Simulation summary

With GGA-PBEsol, we obtain for hexagonal PtZrGe in No. 189 (on the lattice of ZrNiGe) a calculated E$_g$ of 0.00 eV.

With MS-PBEl, we obtain for tetragonal AuTa$_3$ in No. 123 an atomic volume of 17.5 Å^3/atom. Measurements on AuTa3 (Pm-3n) find a volume of 17.78 Å³/atom (diffraction).